Q: What does DD-RSH-CAM with spin-orbit coupling give for InAsSe in Pnma?
A: The calculated band gap is 1.32 eV.

Q: What does DD-r²SCANH with spin-orbit coupling give for h-InYO3?
A: The calculated band gap is 4.55 eV.
In the lab, it shows a band gap of 3.8 eV (powder, diffuse reflectance edge).